## C9H8ClNO3 (P-1), at 1.5 GPa
HSE06+D3 results
calculated E_gap: 4.12 eV

## Cs3AlF6 (I4/m)
GW (G0W0 from HSE06) results
calculated E_gap: 10.40 eV

## ordered Sn0.25Si0.75SbS (P1)
HSE06+D3(BJ) results
calculated E_gap: 0.87 eV

## PtTl2F6 (P-3m1), -1.5% [1-100] uniaxial strain
r2SCAN results
calculated E_gap: 2.60 eV

## C2Cl4N3P (Cmcm), under 2 GPa
MS0 results
calculated E_gap: 3.99 eV

## ordered In0.5Al0.5P (P-4m2), under 2 GPa
HSE06@PBE results
calculated E_gap: 2.22 eV
measured: In0.5Al0.5P (zincblende random alloy, F-43m): smallest direct gap 2.6 eV (film, low-temperature optical absorption)

## Nd2FeCoO6 (P4/mmm), under 5 GPa
PBEsol results
calculated E_gap: 0.00 eV

## TaWCo3Ni3 (Amm2)
rMS-RPBEl results
calculated E_gap: 0.00 eV

## Si2H2Cl4 (P2_1/c), +1.5% [001] uniaxial strain
RS-DDH results
calculated E_gap: 7.48 eV

## Ti4TaC5 (I4/m), under 15 GPa
HSEsol+SOC results
calculated E_gap: 0.00 eV

## Zn2Hg4SSe5 (P3m1)
WC results
calculated E_gap: 0.00 eV

## GaAl3BN5 (R3m), in the unit cell of InAl3BN5
r2SCAN results
calculated E_gap: 2.96 eV

## IrRhSn4 (P4/mmm)
SCAN results
calculated E_gap: 0.00 eV

## NaFeAlH6 (P312), +0.75% equibiaxial strain in (0001)
B3LYP results
calculated E_gap: 3.48 eV

## chalcopyrite CuGaTe2
GW (G0W0 from HSE06) results
calculated E_gap: 1.43 eV
measured: band gap 1.2 eV

## Zr2N2Te (Immm)
HSE06 results
calculated E_gap: 1.11 eV